Crystal  Symmetry  Case  lab value  Method  Cell volume per atom [Å³ per atom]
Hf₂Si₄CGe₅  P3m1, #156  -  -  PET-OMat-S (machine-learned potential)  18.8
Re₃N  P6̄m2, #187  (112̄0)-plane biaxial strain: +3%  -  PET-OMAD-S (machine-learned potential)  12.6
NiO  R-3m  -  NiO (Fm-3m): volume = 9.08 Å³/atom (diffraction)  DFT-LDA  8.4
PdAu₂In₃  R3m, #160  at p = 8 GPa  -  PET-OMat-S (machine-learned potential)  21.2
In₂V₂O₃S₃  C2, #5  -  -  CHGNet 0.3.0 (machine-learned potential)  17.7
WGeO₄  Pnna, #52  -  -  r²SCAN  13.2
B2 TiRu  Pm-3m  at 6 GPa  TiRu (Pm-3m) at ambient pressure: volume = 14.42 Å³/atom (diffraction)  r²SCAN  14.1
ZrPtS₄  P2/m, #10  -  -  PBE+D3(BJ)  19.7
Ru₈GeSi₇  Cm, #8  -  -  GGA-PBEsol  13.4
ZrGe₃O₈  Cm, #8  -  -  rigid-ion Morse (force field)  11.4
4H-gold  -  -1.5% [0001] uniaxial strain  unstrained Au (Fm-3m): volume = 16.88 Å³/atom (293 K, diffraction)  EAM (force field)  16.9
niobium nitride  Fm3̄m, #225  -  volume = 10.50 Å³/atom (diffraction)  rev-vdW-DF2  10.7